| Formula | Space group | System | experiment | Theory | V/N [Å³/atom] |
|---|---|---|---|---|---|
| Cs$_{2}$Te | #62 | - | - | r2SCAN+rVV10 | 48.6 |
| Ba$_{2}$Ge$_{2}$Se$_{5}$ | #62 | - | - | r2SCAN+rVV10 | 29.4 |
| Sc$_{6}$Te$_{2}$S$_{3}$ | #12 | - | - | r2SCAN | 22.0 |
| Zr$_{8}$BC$_{7}$ | #225 | - | - | r2SCAN | 13.2 |
| ZnHg$_{7}$Rb$_{16}$F$_{32}$ | #47 | - | - | r2SCAN0 | 19.8 |
| Nb$_{4}$La$_{6}$Sr$_{5}$O$_{24}$ | #15 | - | - | HSE06 | 14.3 |
| V$_{24}$Bi$_{7}$SbO$_{72}$ | #5 | - | - | r2SCAN | 15.3 |
| RbCuPtSe5 | P21/m | - | - | r2SCAN+rVV10 | 25.0 |
| double perovskite Ba2YSbO6 | Fm-3m | - | - | HSE06 | 14.9 |
| Zr$_{6}$ON$_{5}$ | #12 | - | - | r2SCANh | 12.0 |
| Sc$_{2}$CO | #166 | - | - | r2SCAN+rVV10 | 11.9 |
| In$_{2}$S$_{3}$ | #169 | - | In2S3 (R-3c): volume = 21.83 Å³/atom (diffraction) | HSE06 | 27.0 |
| Au$_{3}$La$_{4}$Ge | #25 | - | - | r2SCAN | 27.8 |
| Nb$_{2}$Si | #140 | - | - | PBEsol | 16.0 |
| Zn$_{12}$Mg$_{3}$SiSe$_{16}$ | #119 | - | - | r2SCANh | 23.8 |
| AlMn$_{8}$NbHf$_{2}$ | #156 | - | - | r2SCAN | 14.9 |
| Pr2Rh3Si | R-3m | - | - | r2SCAN | 18.4 |
| Zn$_{8}$Y$_{2}$Ba$_{2}$O$_{13}$ | #8 | - | - | r2SCAN | 14.2 |
| Sr2IrZn | R3m | - | - | rev-vdW-DF2 | 31.8 |
| MoScN | #129 | - | - | r2SCAN | 13.1 |
| Zn$_{2}$HgS$_{3}$ | #9 | - | - | r2SCAN+rVV10 | 21.2 |
| Ca16Mg7ReBi16 | P1 | - | - | r2SCAN+rVV10 | 30.8 |
| ZnSiSb$_{2}$ | #122 | ISPIN = 1 | - | r2SCAN+rVV10 | 27.1 |
| Cu$_{3}$Ni$_{2}$La$_{3}$C | #63 | ISPIN = 1 | - | r2SCAN | 18.8 |